First-principles data

Nb3MoCN2 (I4mm) by PBEsol → mean atomic volume 11.6 Å3/atom
ordered K0.5Rb0.5MnF3 (Fm-3m) by PBE (remark: not the ground state) → mean atomic volume 15.6 Å3/atom
La4Sc3InO12 (P-1) by PBE → mean atomic volume 13.8 Å3/atom
ordered KTa0.5Nb0.5O3 (P4mm) by PBE → mean atomic volume 13.2 Å3/atom
Al3CoRhRu (Amm2) by r2SCAN → mean atomic volume 12.6 Å3/atom
ordered Hf0.5Zr0.5Cl4 (P2) by PET-MAD-S 1.6+D3(BJ) (machine-learned potential) → mean atomic volume 27.3 Å3/atom
PtS2 (P-3m1) by PET-MAD-S 1.6+D3(BJ) (machine-learned potential) (remark: doubtful: it relaxed to a cell whose proportions differ from the given one's by over 8%) → mean atomic volume 18.5 Å3/atom; vs measured: volume = 18.26 Å³/atom (diffraction)
Ge3CSi16 (P1) by SevenNet-l3i5 (machine-learned potential) → mean atomic volume 19.8 Å3/atom